Computed values

Calculations on monoclinic SnCdSiO5 (C2/c) (under uniaxial strain of -0.8% in the [001] direction) with DFT (r2SCAN) yield a lattice constant a of 6.746 Å, a lattice constant b of 8.733 Å, a lattice constant c of 7.212 Å, a density of 5.806 g/cm³, a mean distance to the nearest neighbour of 1.784 Å and a shortest distance from Cd to its first shell of neighbours of 2.138 Å.
With DFT (r2SCAN), we obtain for tetragonal InSc2YN (P4/mmm) a lattice constant a of 4.503 Å, a lattice constant c of 4.749 Å, a density of 5.305 g/cm³, a mean distance to the nearest neighbour of 2.463 Å, a shortest distance from N to its first shell of neighbours of 2.251 Å and a longest distance from N to its first shell of neighbours of 2.375 Å.
Calculations on LiNbO2 (P63/mmc) (+1.6% biaxial strain in the (11-20) plane) with DFT (r2SCAN) yield a lattice constant a of 2.934 Å, a lattice constant c of 10.58 Å, a density of 5.612 g/cm³, a mean distance to the nearest neighbour of 2.128 Å, a shortest distance from Nb to its first shell of neighbours of 2.138 Å and a longest distance from Nb to its first shell of neighbours of 2.158 Å. When unstrained LiNbO2 (P63/mmc) is measured, a = 2.9, c = 10.46 Å (experimental value quoted from earlier work).
With DFT (r2SCAN), we obtain for monoclinic YCa2Se3 (C2/m) a lattice constant a of 7.147 Å, a lattice constant b of 4.127 Å, a lattice constant c of 10.23 Å, a density of 4.469 g/cm³, a mean distance to the nearest neighbour of 2.920 Å and a mean distance from Y to its 6 nearest neighbours of 2.908 Å.
With r2SCAN+D3(BJ), we obtain for orthorhombic germanium monoselenide (Cmc21) a lattice constant a of 3.612 Å, a lattice constant b of 13.99 Å, a lattice constant c of 4.166 Å, a density of 4.784 g/cm³, a mean distance to the nearest neighbour of 2.377 Å and a mean distance from Ge to its 4 nearest neighbours of 2.430 Å. When GeSe (orthorhombic, Pnma) is measured, the density is 5.52 g/cm³.
With DFT (r2SCAN), we obtain for Li2ClBr (P-4m2) (at 0.5 GPa) a lattice constant a of 3.985 Å, a lattice constant c of 5.586 Å, a density of 2.419 g/cm³, a mean distance to the nearest neighbour of 2.404 Å, a shortest distance from Br to its first shell of neighbours of 2.496 Å and a longest distance from Br to its first shell of neighbours of 2.496 Å.
With DFT (r2SCAN), we obtain for monoclinic NiCo2Si3P6 (C2) ((010) biaxial strain, ε = +1.2%) a lattice constant a of 11.94 Å, a lattice constant b of 4.894 Å, a lattice constant c of 7.394 Å, a density of 3.704 g/cm³, a mean distance to the nearest neighbour of 2.188 Å and a shortest distance from Ni to its first shell of neighbours of 2.193 Å.
With DFT (r2SCAN), we obtain for trigonal Zn2BeTe3 (P3m1) (at 1 GPa) a lattice constant a of 4.193 Å, a lattice constant c of 10.29 Å, a density of 5.537 g/cm³ and a mean distance to the nearest neighbour of 2.532 Å.
Calculations on CH5NO2 (Pc) (at 3 GPa) with r2SCAN+D3(BJ) yield a lattice constant a of 3.351 Å, a lattice constant b of 4.517 Å, a lattice constant c of 8.819 Å, a density of 1.569 g/cm³, a mean distance to the nearest neighbour of 1.098 Å and a shortest distance from C to its first shell of neighbours of 1.105 Å. In the lab, CH5NO2 (Pc) shows a = 3.775, b = 4.674, c = 9.095 Å (single crystal, 200 K, single-crystal X-ray diffraction, on the paper's own axes).
With DFT-PBEsol, we obtain for orthorhombic GaAg3Ba2 (Pmm2) a lattice constant a of 4.326 Å, a lattice constant b of 4.759 Å, a lattice constant c of 8.121 Å, a density of 6.635 g/cm³ and a mean distance to the nearest neighbour of 2.931 Å.
Calculations on rhombohedral ordered AlP0.75As0.25 (R3m) (at 8 GPa) with DFT (r2SCAN) yield a lattice constant a of 3.804 Å, a lattice constant c of 37.28 Å, a density of 2.940 g/cm³, a mean distance to the nearest neighbour of 2.318 Å, a shortest distance from As to its first shell of neighbours of 2.359 Å and a longest distance from As to its first shell of neighbours of 2.385 Å.
Calculations on rhombohedral Pb3MgS2Se2 (R-3m) with DFT (r2SCAN) yield a lattice constant a of 4.142 Å, a lattice constant c of 41.52 Å, a density of 7.008 g/cm³ and a mean distance to the nearest neighbour of 2.920 Å.